| crystal | symmetry | case | theory | result | experiment |
|---|---|---|---|---|---|
| Si3Sn | No. 115 | under +1.6% of biaxial strain in the (001) plane | r2SCAN | calculated maximum bandgap in the neighbourhood of the Fermi energy 0.503 eV; calculated ε(lowest unoccupied) − ε(highest occupied) 0.503 eV | - |
| Hf3ZrO8 | No. 111 | neutral O vacancy (VO) (10-fold site), 24-atom cell | PBE | calculated maximum bandgap in the neighbourhood of the Fermi energy 2.779 eV; calculated ε(lowest unoccupied) − ε(highest occupied) 1.234 eV | - |
| GaSe | - | neutral Se vacancy in a sheet, 36-atom cell | HSE06@PBE | calculated maximum bandgap in the neighbourhood of the Fermi energy 1.339 eV; calculated ε(lowest unoccupied) − ε(highest occupied) 1.339 eV | - |
| AlBN2 | No. 156 | - | HSEsol | calculated maximum bandgap in the neighbourhood of the Fermi energy 5.369 eV; calculated ε(lowest unoccupied) − ε(highest occupied) 5.369 eV | - |
| M'-yttrium tantalate | No. 13 | - | HSEsol | calculated maximum bandgap in the neighbourhood of the Fermi energy 5.545 eV; calculated ε(lowest unoccupied) − ε(highest occupied) 5.545 eV | optical gap 5.1 eV (at an unstated temperature, from absorption and luminescence, on a powder) |
| NaLi3C4 | Pmm2 | P substituting for C (3-fold site), 1 in 16 | PBEsol+D3 | calculated maximum bandgap in the neighbourhood of the Fermi energy 2.454 eV; calculated ε(lowest unoccupied) − ε(highest occupied) 0.000 eV | - |
| Al3GaN4 | No. 221 | neutral N self-interstitial (N_i), 32-atom cell | HSEsol | calculated maximum bandgap in the neighbourhood of the Fermi energy 2.023 eV; calculated ε(lowest unoccupied) − ε(highest occupied) 0.000 eV; total spin moment m_s of the cell 1 μ_B; maximum spin magnetic moment on a single atom 0.245 μ_B | Al0.75Ga0.25N (alloy, wurtzite, P63mc): band gap 5.25 eV (film, 300 K, deep-UV photoluminescence) |
| Pb2ZrTiO6 | I4mm | V substituting for Zr, 1 in 4 | PBE | calculated maximum bandgap in the neighbourhood of the Fermi energy 0.992 eV; calculated ε(lowest unoccupied) − ε(highest occupied) 0.787 eV | - |